DFT results

## Ga5As3Te3 [Pmm2]
r2SCAN+rVV10 results
V/N: 26.1 Å³/atom

## Sc2Co17 [R-3m]
PBE results
V/N: 12.2 Å³/atom

## CuHS [P2_12_12_1]
PBE results
V/N: 16.0 Å³/atom

## Mg3SiS4Br2 [I4_1/amd]
r²SCAN results
V/N: 20.9 Å³/atom

## Ba3As4O12Br2 [P-3]
r2SCAN+rVV10 results
V/N: 17.3 Å³/atom

## Hf5Pd14 [P4/m]
r²SCAN results
V/N: 16.3 Å³/atom

## RbTlGeO4 [I-4]
HSE06 results
V/N: 19.0 Å³/atom

## NaIn2PS2 [I-4m2]
r²SCAN results
V/N: 26.6 Å³/atom

## Sc2MgGeSi [Cmmm]
PBE results
V/N: 19.1 Å³/atom

## orthorhombic NaBF4
PBE results
V/N: 12.8 Å³/atom
measured: volume = 12.11 Å³/atom (diffraction)

## Cu2MnTe2 [R-3m]
r2SCAN+rVV10 results
V/N: 23.2 Å³/atom

## LiPuPt [P63/mmc]
PBE results
V/N: 19.3 Å³/atom

## LaYO2Cl2 [Pmma]
r²SCAN results
V/N: 18.3 Å³/atom

## Bi2ZnTiO6 [P4mm]
HSE06 results
V/N: 13.5 Å³/atom

## Y3CHSe2 [P6_3/mmc]
r²SCAN results
V/N: 18.8 Å³/atom

## ThV2O7 [P6_3/mmc]
r2SCAN+U results
V/N: 23.0 Å³/atom
measured: ThV2O7 (Pna21): volume = 14.23 Å³/atom (293 K, diffraction)